Calculated properties

SevenNet-l3i5 (machine-learned potential) predicts that gamma-AlLiO$_2$ has a volume of 11 Å³/atom. Experiment gives it a volume of 10.43 Å³/atom (345 K, diffraction).
PBE predicts that the (11$\bar{2}$0) surface of NbBiLi$_2$O$_6$ in R$\bar{3}$ (film thickness 10.5 Å) has an ionization potential of 7.1 eV.
PBE gives ordered Ta$_{0.5}$Nb$_{0.5}$C in P$\bar{6}$m2 an elastic constant C33 of 601.2 GPa and an elastic constant C44 of 86.63 GPa.
PBEsol gives the (001) surface of B1 HfN (film thickness 9.1 Å) a surface energy of 1.8 J/m2.
PBE gives InHf$_2$C MAX phase a lattice constant a of 3.327 Å and a lattice constant c of 14.89 Å. Experiment gives InHf2C (P63/mmc) a = 3.309, c = 14.723 Å (powder).
r²SCAN gives AgCu2 in P-3m1 a density of states within about 0.2 eV of the Fermi level of 0.275 states/eV per atom and a mean Fermi velocity of 11.88 10⁵ m/s.
PBEsol predicts that a N$_{S}$ center in V$_5$S$_4$ in I4/m (substituted fraction x = 1/12) has a density of states within about 0.4 eV of the Fermi level of 0.620 states/eV per atom.
PBE0 gives SrSnO3 in Imma a computed band gap of 3.9 eV. In the lab, SrSnO3 (Pnma) shows a band gap of 3.9 eV (powder, 295 K, UV-Vis-NIR reflectance).
vdW-DF-cx predicts that the (10-10) surface of TiC in P63/mmc (6.2 Å film) has a computed band gap of 0.0 eV.
PBE predicts that an Al$_{Cd}$ center in a sheet of CdI$_2$ (14.3% Al-doped, at an in-plane biaxial strain of +2.25%) has a computed widest gap near the Fermi level of 1.987 eV and a computed gap between filled and empty levels of 0.272 eV.
LDA gives polydymite (Ni$_3$S$_4$) a density of states within about 0.4 eV of the Fermi level of 0.617 states/eV per atom.
r²SCAN+rVV10 gives a sheet of Hf3ZrSe8 in C2/m (1 layer) an electron affinity of 5.0 eV.